Computed values

* intermetallic Sr3Ag9In2 (space group C2/m), calcium atom occupying a strontium lattice site (18-fold site), 1 in 6: HSE06 hybrid DFT density of states within about 0.4 eV of the Fermi level 0.364 states/eV per atom
* Rb2LiTiCl6 (rubidium lithium titanium chloride) (space group P-3m1): HSE06 hybrid DFT largest spin moment on one atom 0.865 μB
* ordered GeS0.25Se0.75 (space group P21/m), free-standing 2D crystal, 2 layers: rVV10 cleavage energy 0.5 J/m²
* ordered PbS0.75Se0.25(100) (space group Pmmn), 10.5 Å film: WC (remark: doubtful: it includes the strain energy of another functional's geometry) surface energy 0.6 J/m²
* TiSi6C7 (space group Imm2): HSE06 hybrid DFT energy of formation -0.2 eV per atom
* TaPd2 (space group I4/mmm), (001) surface, 12.5 Å film: DFT (PBEsol) theoretical band gap 0.0 eV
* Mo2S3Te, Re substituting for Mo (next to 4 S and 2 Te) in a sheet, 1 in 12: r2SCAN+rVV10 (remark: doubtful) work function 4.7 eV
* intermetallic CoPt3 (space group Pm-3m), sodium atom occupying a platinum lattice site, 1 in 24: PBEsol+DMFT largest lasting moment of a d shell in the paramagnet 1.647 μB, largest instantaneous moment of a d shell 1.930 μB
* MgNb2Rh3 (space group P4/mmm), (110) surface, 4.1 Å film: HSE06 hybrid DFT (remark: doubtful: it includes the strain energy of another functional's geometry) surface energy 1.9 J/m²
* Si2C3 (space group Cm): HSE06 hybrid DFT theoretical widest gap near the Fermi level 1.441 eV, theoretical gap between filled and empty levels 1.441 eV
* intermetallic RhPd, (0001)-oriented film, about 9 Å thick ({0001} on the underlying hexagonal axes), with Ni for the outermost Pd: DFT-LDA density of states within about 0.2 eV of the Fermi level 2.126 states/eV per atom, spin polarisation near the Fermi level -28.32 %, largest spin moment on one atom 0.549 μB
* monoclinic ZrO2 (space group P21/c), Ru substituting for Zr, 25% Ru: r2SCAN+rVV10 (remark: doubtful) theoretical widest gap near the Fermi level 0.566 eV [observed: undoped ZrO2 (P21/c): band gap 5.5 eV]
* Pd6Se7Cl (space group Pm), far pair: r2SCAN meta-GGA lattice constant a 7.508 Å, lattice constant b 7.394 Å, lattice constant c 10.59 Å, shortest distance between the two Cl atoms 6.462 Å
* BaSn5Te6 (barium tin telluride) (space group C2/m), neutral missing tin atom (site 1 of 3), 36-atom cell, from the pure elements: r2SCAN meta-GGA (remark: doubtful) defect formation energy 0.9 eV
* LiTaCoAl (space group F-43m), neutral Ta-on-Li antisite, 32-atom cell: r2SCAN meta-GGA theoretical gap between filled and empty levels 0.000 eV
* intermetallic Sr3Au2Sn(101) (space group P4/mmm), 7.2 Å film: DFT (PBEsol) work function 3.2 eV
* monoclinic sodium antimony disulfide(001), 8.5 Å film: DFT-LDA (remark: doubtful: it includes the strain energy of another functional's geometry) surface energy 0.3 J/m²
* Sc2SiTe (space group R-3m): OFR2 density of states within about 0.4 eV of the Fermi level 0.216 states/eV per atom
* ZnHg2SSe2 (space group Cmc21): Stillinger-Weber (force field) bulk modulus 64 GPa
* intermetallic SrZn3 (space group C2/m), lithium atom occupying a zinc lattice site (site 3 of 3), 1 in 27: HSE06 hybrid DFT substitution energy 0.1 eV
* intermetallic Fe2Ir5Ni2, (001)-oriented film, about 11 Å thick (on the ordered crystal's own axes), with Cu for the outermost Fe: HSE06 hybrid DFT density of states within about 0.2 eV of the Fermi level 0.545 states/eV per atom, spin polarisation near the Fermi level 10.10 %, largest spin moment on one atom 3.454 μB
* Na3TeH (space group Pm-3m): HSE06 hybrid DFT bulk modulus 26 GPa
* Sc3CoIn3Ge2 (scandium cobalt indium germanide) (space group P31m), aluminum atom occupying a germanium lattice site, 1 in 6: r2SCAN+SOC density of states within about 0.4 eV of the Fermi level 0.368 states/eV per atom
* ScNbCo2Sb2 (scandium niobium cobalt antimonide) (space group Pmn21): SOGGA mean electron mass 1.34 electron masses